DFT results

We ran DFT (r2SCAN) on Na2ZnSiO4 (space group C2221) and found that its atomic volume is 13 Å3/atom. Experimentally, Na2ZnSiO4 (Pc) has a volume of 12.51 Å³/atom (diffraction). We ran r2SCAN+rVV10 on RbKZrTe3 (space group C2/m, monoclinic) and found that its atomic volume is 36 Å3/atom. When LiNbIrGa (space group F-43m, cubic) (carriers: electrons) is calculated with PBEsol, with HSE06's band energies, the CB valley factor is 3.0. We ran Boltzmann equation in PET-MAD, on a structure that the potential relaxed and DFT didn't, with Hg's mass set to 112.4 on ordered Hg0.5Cd0.5S (space group I-42d, tetragonal) (temperature: 300, grain: 50, mass of: Hg, mass: 112.4) and found that its average lattice thermal conductivity at room temperature from the Boltzmann transport equation (machine-learned potential, mass of one element changed) is 1.03 W/mK, its lattice thermal conductivity along the most conductive direction at room temperature from the Boltzmann transport equation (machine-learned potential, atomic mass of one element changed) is 1.11 W/mK, its phonon thermal conductivity κph in the lowest-κ direction at room temperature, from the Boltzmann equation with an ML potential and a modified mass for one element is 1.00 W/mK, its κL,max/κL,min at room temperature with the mass of one element altered (MLIP, BTE) is 1.11, its MLIP-BTE mean phonon thermal conductivity κph at room temperature with no isotopic disorder and the atomic mass of one element replaced is 1.04 W/mK and its MLIP-BTE average phonon linewidth normalized by frequency at room temperature with mass substitution on one element is 6.11 %. When CaScHg2 (space group Fm-3m, cubic) is calculated with DFT (r2SCAN), the formation enthalpy is -0.5 eV per atom. When CsTlCu2O2 (space group P-4m2, tetragonal) (temperature: 300) is calculated with Boltzmann equation in the hybrid HSE06, the phonon ⟨Γ/ω⟩ at room temperature (HSE06, BTE) is 12.96 %. We ran DFT (r2SCAN) on Lu5Zr3Co16 (space group P-43m, cubic) and found that its density is 10.13 g/cm³, its energy above the convex hull of competing phases is 21 meV/atom, its cohesive energy Ec is 4.97 eV per atom and its total density of states (TDOS) at EF is 0.91 per eV per atom. When LiHfZrIr2CuSn2 (space group R3m, rhombohedral) (temperature: 300) is calculated with r2SCAN+rVV10, the κL,c(300 K) from DFT (r2SCAN) + phonon BTE is 1.14 W/mK. When AgBeCdInPo4 (space group I-4) is calculated with DFT (r2SCAN), the density is 7.17 g/cm³, the energy above the convex hull of competing phases is 41 meV/atom, the cohesive energy Ec is 2.55 eV per atom and the total density of states (TDOS) at EF is 0.00 per eV per atom. We ran DFT (r2SCAN) on Sc5Ge3 (space group P63/mcm, hexagonal) and found that its magnetic moment per atom is 0.0 Bohr magnetons per atom. When Ge3SiO8 (space group Immm) (temperature: 300) is calculated with DFT (r2SCAN), the κL,c(300 K) from DFT (r2SCAN) + phonon BTE is 43.86 W/mK. When Te4S (space group P3221, trigonal) (temperature: 300) is calculated with Boltzmann equation in r2SCAN+rVV10, the lattice thermal conductivity (κxx + κyy + κzz)/3 at room temperature (r2SCAN, BTE) is 1.12 W/mK, the worst-direction phonon thermal conductivity kph at room temperature (Boltzmann transport, r2SCAN) is 0.83 W/mK, the lattice thermal conductivity anisotropy ratio κ_max/κ_min at room temperature (BTE, r2SCAN) is 2.07, the mean phonon Γ/ω at room temperature (r2SCAN BTE) is 2.49 % and the relative coherence contribution to the lattice thermal conductivity at room temperature (BTE, r2SCAN) is 11.08 %. We ran DFT (r2SCAN) on Sr5Pd4S (space group P-4m2) and found that its modulus of rigidity is 22 GPa and its Young modulus is 57 GPa. We ran at 0 K, r2SCAN on SrCa3Sb4S8F4 (space group P1) and found that its maximum rij^S is 29.08 pm/V, its maximum n³r (clamped) is 686.6 pm/V and its highest ratio of constant-strain n³r to relative permittivity along the field is 38.66 pm/V. When Li3MgGeP3 (space group P21/m) (no spin) is calculated with DFT (r2SCAN), the density is 2.35 g/cm³ and the cohesive energy Ec is 3.15 eV per atom. When Pb3Sn (space group P63/mmc, hexagonal) is calculated with anisotropic Eliashberg theory in PBEsol, the anisotropic Eliashberg Tc is 5.7 K. When BeSiAs2 (space group Pmc21, orthorhombic) is calculated with DFT (r2SCAN), the density is 4.10 g/cm³, the energy above the convex hull of competing phases is 16 meV/atom and the cohesive energy Ec is 3.82 eV per atom. When MnCrNbO6 (space group P42nm) is calculated with r2SCAN+U, the magnetic moment per atom is 0.0 Bohr magnetons per atom. We ran DFT (r2SCAN) on Ca11Fe2N10 (space group Cm, monoclinic) and found that its modulus of rigidity is 30 GPa and its Young modulus is 78 GPa. When CoNiBe2 (space group Fm-3m, cubic) is calculated with r2SCAN+rVV10, the modulus of rigidity is 147 GPa and the Young modulus is 359 GPa. When Pt2OsO4 (space group C2/m, monoclinic) is calculated with a learned potential, on a structure that the potential relaxed and DFT didn't, the mean atomic volume of the structure optimised with a machine-learned potential and not with DFT is 11.95 Å3/atom, the E_f (MLIP energy and geometry, not DFT-relaxed) is -0.557 eV per atom and the energy relative to competing phases from a machine-learning potential, on a geometry optimized with the potential but not with DFT is 120 meV/atom. When Sn13O24 (space group P42/m, tetragonal) is calculated with hybrid DFT (HSE06), the calculated electronic band gap is 0.9 eV. When NaLaSn2(P2S6)2 (space group P1) is calculated with DFT (r2SCAN), the modulus of rigidity is 14 GPa and the Young modulus is 34 GPa. When Sn6Ge7Te10S3 (space group R3, rhombohedral) (temperature: 300, bands: hse06, carriers: holes, doping: 19) is calculated with AMSET without the carriers' screening of phonons (r2SCAN's bands fitted to HSE06's, with spin-orbit coupling), the fraction of hole scattering due to polar phonons in the pure crystal at room temperature is 67 %, the hole POP scattering rate at room temperature (undoped crystal) is 31.3 per ps and the thermoelectric power from AMSET for 10¹⁹ holes/cm³ at room temperature is 299 μV K⁻¹.